DFT results

Cu2GaAlS4 [I-4] / r2SCAN / κ_L,max/κ_L,min at 300 K (r2SCAN, BTE): 1.03 / worst-direction phonon thermal conductivity k_ph at 300 K (Boltzmann transport, r2SCAN): 7.83 W/m-K / mean relative spectral width of the phonon modes at 300 K from Boltzmann transport theory at the r²SCAN level: 2.7 % / lattice thermal conductivity along the most conductive direction at 300 K (BTE, r2SCAN): 8.09 W/m-K / cutoff MFP giving half of the total lattice thermal conductivity at 300 K by the BTE with the r2SCAN meta-GGA: 289.9 nm / isotropic average of the lattice thermal conductivity tensor at 300 K without isotopic disorder (phonon Boltzmann equation, r2SCAN meta-GGA): 8.03 W/m-K
sanmartinite (ZnWO4) / r2SCAN / calculated density: 7.91 g/cm^3 / formation energy ΔE_cp relative to the most competing phases: -54 meV/atom / energy of cohesion: 5.61 eV per atom [experiment: density 7.87 g/cm³]
α-GeTe [R3m] / optB86b-vdW / enthalpy of formation: -0.1 eV per atom [experiment: formation enthalpy -7.8 kcal/mol (298 K)]
CeThOs4B4 [F222, #22] / r2SCAN / enthalpy of formation: -0.6 eV per atom
CaBN [C2/m, #12] / r2SCAN / mean atomic volume: 13 Å^3/atom
KLaSe3 [Pmmn, #59], temperature: 300 / r²SCAN+rVV10 / fractional four-phonon contribution to the inverse lifetime of heat-carrying phonons at 300 K from Boltzmann transport theory at the r2SCAN level: 13 % / cutoff MFP giving half of the total lattice thermal conductivity at 300 K by the BTE with the r2SCAN meta-GGA: 19.2 nm
Na2HgSiTe4 [I-42m] / r²SCAN+rVV10 / calculated density: 5.57 g/cm^3 / formation energy ΔE_cp relative to the most competing phases: 26 meV/atom / energy of cohesion: 2.75 eV per atom
CaMg2SbN [P4/mmm, #123] / r2SCAN / magnetic moment: 0.0 Bohr magnetons per atom
Mo2NiAl2B2 [Cmmm, #65] / PBEsol, at 300 K with vibrations / V(300 K) from PBEsol including phonons: 11.40 Å^3/atom
YBr4O(ClO2) [Pc, #7] / r²SCAN+rVV10 / static dielectric constant: 10
AgHgAuS2 [P2_1/m, #11] / r²SCAN+rVV10 / calculated density: 8.27 g/cm^3 / formation energy ΔE_cp relative to the most competing phases: 16 meV/atom / energy of cohesion: 2.92 eV per atom
CsIr2In6Ga3 [P6/mmm, #191] / r2SCAN / mean atomic volume: 23 Å^3/atom
Na2PdCl4 [P4/mmm] / r²SCAN+rVV10 / mean atomic volume: 23 Å^3/atom [experiment: Na2PdCl4 (P4/ncc): volume 24.56 Å³/atom (diffraction)]
MgNb2O6 [R3] / r2SCAN / calculated density: 4.61 g/cm^3 / formation energy ΔE_cp relative to the most competing phases: 76 meV/atom / energy of cohesion: 6.43 eV per atom [experiment: MgNb2O6 (columbite, Pbcn): density 5.04 g/cm³]
2H-WSe2 [P6_3/mmc, #194] / r²SCAN+D4 / calculated density: 9.09 g/cm^3 / formation energy ΔE_cp relative to the most competing phases: -617 meV/atom [experiment: density 9.32 g/cm³]
Cs2Na3(CN2)2(N3) [Cm, #8] / r2SCAN / calculated density: 3.09 g/cm^3 / formation energy ΔE_cp relative to the most competing phases: 43 meV/atom / energy of cohesion: 4.23 eV per atom
Ca3PtN [Cmcm, #63] / r²SCAN+rVV10 / magnetic moment: 0.0 Bohr magnetons per atom
Ni2RuAl2 [I4/mmm, #139] / r2SCAN / mean atomic volume: 12 Å^3/atom
Ga13Sb10H3Te3 [Cm] / r²SCAN+D4 / calculated direct band gap: 0.65 eV
CoSnF6 [R-3, #148] / r²SCAN+U / calculated energy gap: 3.3 eV
Cs3GaWO6 [P-1, #2] / r2SCAN / calculated density: 4.68 g/cm^3 / formation energy ΔE_cp relative to the most competing phases: 48 meV/atom / energy of cohesion: 4.91 eV per atom
RbAlH4 [F-43m, #216] / r²SCAN, static, by perturbation theory / static powder d_eff: 1.27 pm/V / largest static nonlinear optical coefficient d for parallel polarisations: 1.73 pm/V
Sr3O(O2)2 [C2/m, #12] / HSE06, on the structure from r²SCAN / ε_∞ (HSE06): 3.10
ZrPtGe [Pnma, #62] / r2SCAN / plasmonic figure of merit −ε′/ε″ at 633 nm: 0.00 / optical reflectance for 633 nm light: 54 % / visible light transmittance of a film 10 nm thick: 22 % / polarization-dependent reflectance difference (633 nm): 3 points / imaginary part of the interband dielectric function averaged over 800–2500 nm: 26.5 / average C_abs/V of a small sphere in water (λ = 700–1350 nm): 3.1 μm² per μm³